Crystal; Space group; System; Functional; Remark; Result; measured
VO₂ (vanadium dioxide); I4/mmm, tetragonal; -; r²SCAN; -; volume 23.4 Å³ per atom; VO2 (P21/c): volume 9.79 Å³/atom (diffraction)
Ni₂NH; P-4m2, tetragonal; -; GGA-PBE; doubtful; average DOS within approximately ±0.2 eV of the Fermi level 0.215 states/eV per atom; -
PdAu5Al6; C2/m; -; MACE-MPA-0 (machine-learned potential); -; "Voigt–Reuss–Hill shear modulus 20.54 GPa; modulus of elasticity (Hill average) 57.16 GPa"; -
BiAgK₂I₆; Fm-3m, cubic; at a pressure of 2 GPa; GGA-PBE; -; effective mass of electrons 0.20 m0; -
ordered Mg₀.₂₅Zn₀.₇₅O; P3m1, trigonal; -1.2% (11-20) biaxial strain; GGA-PBEsol; -; "elastic strain energy 1.824 meV per atom; avg. in-plane stress (+ = tension) -2.037 GPa"; -
GeTi₂O₆; C2, monoclinic; -; GGA-PBE; -; incompressibility 14 GPa; -
cubic perovskite barium zirconate; -; -1.5% (001) biaxial strain; GGA-PBEsol; -; calculated direct gap E_g,dir 3.288 eV; unstrained BaZrO3 (cubic perovskite, Pm-3m): smallest direct gap 5.3 eV (Gamma-Gamma)
HfMoN2; P-3m1; -; PET-OMat-S (machine-learned potential); -; "c44 192.0 GPa; polycrystalline Poisson's ratio ν (Hill average) 0.262; longitudinal sound speed in the polycrystalline material 6.501 km/s; S-wave velocity of the polycrystalline material 3.694 km/s; Debye temperature Θ_D from the average sound velocity 549.1 K"; -
ordered CdS₀.₅Se₀.₅; R-3m, rhombohedral; -; r2SCAN+rVV10; -; volume 21.3 Å³ per atom; -
Al₂Zn₂O₅; P6₃/mmc, hexagonal; -; PET-OMat-S (machine-learned potential); -; volume 10.6 Å³ per atom; -
InH2F; P4/mmm; -0.75% uniaxial strain along [001]; LAK; -; calculated band gap 0.00 eV; -
ordered MgIn₀.₅Al₁.₅O₄; Cm, monoclinic; -1.6% (100) biaxial strain; PBEsol+D3(BJ); -; effective mass of electrons 0.35 m0; -
SnGeTi2O8; Pmmm; +1.6% uniaxial strain along [001]; GGA-PBE; -; effective mass of electrons 0.47 m0; -
GaBAsSb; P3m1, trigonal; -; PET-MAD-S 1.6 (machine-learned potential); "doubtful: it relaxed to a cell whose proportions differ from the given one's by over 8%; without LO-TO splitting"; ω_max(Γ) 657 cm⁻¹; -
Cu₅Na₃O₄; Cm, monoclinic; -; MACE-MPA-0 (machine-learned potential); -; "Voigt–Reuss–Hill shear modulus 12.31 GPa; modulus of elasticity (Hill average) 34.51 GPa; polycrystalline Poisson's ratio ν (Hill average) 0.402; longitudinal sound speed in the polycrystalline material 4.159 km/s; S-wave velocity of the polycrystalline material 1.685 km/s; Debye temperature Θ_D from the average sound velocity 233.6 K"; -
chalcopyrite magnesium silicon nitride; -; -1.2% (001) biaxial strain; r²SCAN; -; out-of-plane strain normal to (001) 1.794 %; -